formula	symmetry	system	experimental value	theory	remark	result
TiAuB	P-3m1	-	-	r2SCAN	-	ρph(300 K) in the ab plane 34.62 uOhm cm; ρph(300 K) along c 37.41 uOhm cm; λep 0.255; conduction-electron mean free path at room temperature 7.396 nm
Cu5SnSb	P4/mmm	-	-	r2SCAN	-	ρph(300 K) in the ab plane 8.427 uOhm cm; ρph(300 K) along c 12.61 uOhm cm; λep 0.277; conduction-electron mean free path at room temperature 14.35 nm
WRu	R3	-	-	r2SCAN	doubtful	ρph(300 K) in the ab plane 289.8 uOhm cm; ρph(300 K) along c 354.4 uOhm cm; λep 1.411; conduction-electron mean free path at room temperature 1.159 nm
RhSn2	I4/mcm	-	-	PBEsol	-	ρph(300 K) in the ab plane 13.92 uOhm cm; ρph(300 K) along c 27.30 uOhm cm; λep 0.392; conduction-electron mean free path at room temperature 10.15 nm
PdAg3	P63/mmc	-	-	r2SCAN	-	ρph(300 K) in the ab plane 2.111 uOhm cm; ρph(300 K) along c 1.896 uOhm cm; λep 0.098; conduction-electron mean free path at room temperature 53.38 nm
Ir3Ru	P4/mmm	-	-	r2SCAN	-	ρph(300 K) in the ab plane 6.119 uOhm cm; ρph(300 K) along c 6.761 uOhm cm; λep 0.489; conduction-electron mean free path at room temperature 7.076 nm
Ta2Nb3CN4	P-6m2	-	-	r2SCAN	-	ρph(300 K) in the ab plane 19.64 uOhm cm; ρph(300 K) along c 73.03 uOhm cm; λep 0.264; conduction-electron mean free path at room temperature 8.935 nm
V2NP	P63/mmc	-	-	r2SCAN	-	ρph(300 K) in the ab plane 56.74 uOhm cm; ρph(300 K) along c 56.96 uOhm cm; λep 1.033; conduction-electron mean free path at room temperature 1.915 nm
AuPd2In3	P4/mmm	-	-	r2SCAN	-	ρph(300 K) in the ab plane 16.51 uOhm cm; ρph(300 K) along c 20.87 uOhm cm; λep 0.653; conduction-electron mean free path at room temperature 6.821 nm
Ta2ZnGa3	R-3m	-	-	r2SCAN	-	ρph(300 K) in the ab plane 15.33 uOhm cm; ρph(300 K) along c 17.20 uOhm cm; λep 0.254; conduction-electron mean free path at room temperature 12.67 nm
HfPdNi2Ge2	P4mm	biaxial ε∥ = +1%, (001) plane	-	PBEsol	-	ρph(300 K) in the ab plane 55.22 uOhm cm; ρph(300 K) along c 96.52 uOhm cm; λep 0.762; conduction-electron mean free path at room temperature 2.058 nm
IrNiCuAl3	P4mm	-	-	r2SCAN	-	ρph(300 K) in the ab plane 8.330 uOhm cm; ρph(300 K) along c 14.80 uOhm cm; λep 0.175; conduction-electron mean free path at room temperature 22.70 nm
SrPtGa	P-6m2	-	-	r2SCAN	-	ρph(300 K) in the ab plane 19.00 uOhm cm; ρph(300 K) along c 47.74 uOhm cm; λep 0.617; conduction-electron mean free path at room temperature 5.531 nm
ScCuSn	P63mc	-	-	r2SCAN	doubtful	ρph(300 K) in the ab plane 16.92 uOhm cm; ρph(300 K) along c 48.25 uOhm cm; λep 0.066; conduction-electron mean free path at room temperature 30.70 nm
V2Ga	I4/mmm	-	-	r2SCAN	-	ρph(300 K) in the ab plane 21.25 uOhm cm; ρph(300 K) along c 108.6 uOhm cm; λep 0.428; conduction-electron mean free path at room temperature 3.704 nm
Hf2InC	R-3m	-	Hf2InC (211 MAX phase, P63/mmc): resistivity 55 μΩ cm (300 K); Hf2InC (P63/mmc): resistivity 20 μΩ cm (polycrystal, 295 K)	r2SCAN	-	ρph(300 K) in the ab plane 9.158 uOhm cm; ρph(300 K) along c 44.28 uOhm cm; λep 0.192; conduction-electron mean free path at room temperature 16.42 nm
BaZnGaSi2	I-4m2	-	-	r2SCAN	-	ρph(300 K) in the ab plane 12.86 uOhm cm; ρph(300 K) along c 63.38 uOhm cm; λep 0.293; conduction-electron mean free path at room temperature 13.92 nm
MgRh2CuB	P4/mmm	-	-	r2SCAN	-	ρph(300 K) in the ab plane 27.46 uOhm cm; ρph(300 K) along c 20.28 uOhm cm; λep 0.146; conduction-electron mean free path at room temperature 28.41 nm
Sc2Al3Ge	R-3m	-	-	r2SCAN	-	ρph(300 K) in the ab plane 16.31 uOhm cm; ρph(300 K) along c 18.99 uOhm cm; λep 0.153; conduction-electron mean free path at room temperature 14.12 nm
Zr3Cu3SiGe2	P-62m	-	-	r2SCAN	-	ρph(300 K) in the ab plane 253.0 uOhm cm; ρph(300 K) along c 52.40 uOhm cm; λep 0.630; conduction-electron mean free path at room temperature 2.374 nm
ZrIrIn5	P4/mmm	-	-	r2SCAN	-	ρph(300 K) in the ab plane 23.77 uOhm cm; ρph(300 K) along c 46.34 uOhm cm; λep 0.614; conduction-electron mean free path at room temperature 5.888 nm
In2GaTe3	P-3m1	biaxial ε∥ = -1%, (0001) plane	-	PBEsol	-	ρph(300 K) in the ab plane 21.12 uOhm cm; ρph(300 K) along c 20.71 uOhm cm; λep 0.613; conduction-electron mean free path at room temperature 6.465 nm
Cu2Al7	P-31m	in the Ag2Al7 lattice	-	r2SCAN	doubtful	ρph(300 K) in the ab plane 7.683 uOhm cm; λep 0.556
Ta4GaSi	I422	in the Zr4GaSi lattice	-	PBEsol	-	ρph(300 K) in the ab plane 173.0 uOhm cm; ρph(300 K) along c 54.95 uOhm cm; λep 0.751; conduction-electron mean free path at room temperature 1.897 nm